First-principles data

MACE-MPA-0 (machine-learned potential) run on FeSb₂ [Pnnm], -2.25% (010) biaxial strain finished: volume = 19.5 Å³ per atom; vs experiment: unstrained FeSb2 (Pnnm): volume 20.32 Å³/atom (diffraction)
MACE-MPA-0 (machine-learned potential) run on Ag₅In₃Sb₄ [Pmm2], +0.8% (001) biaxial strain finished: volume = 24.5 Å³ per atom
GFN1-xTB (tight binding) run on In₂GaAlN₄ [Ama2] finished: volume = 14.7 Å³ per atom
SevenNet-0 (machine-learned potential) run on HfW2TiSi4 [Pm], -0.5% biaxial strain in the (001) plane finished: volume = 15.0 Å³ per atom
PET-OMAD-S (machine-learned potential) run on In₂AlPSb₂ [I4̄m2] finished: volume = 29.5 Å³ per atom
PBEsol run on SnGe₃SSe₃ [Pmm2], [001] axis strained uniaxially by +0.75% finished: volume = 22.4 Å³ per atom
PBE+U run on TmGd₂Pd₄Ge₄ [Immm] finished: volume = 19.2 Å³ per atom
LDA run on NbSiC₂ [P6₃mc] finished: volume = 12.0 Å³ per atom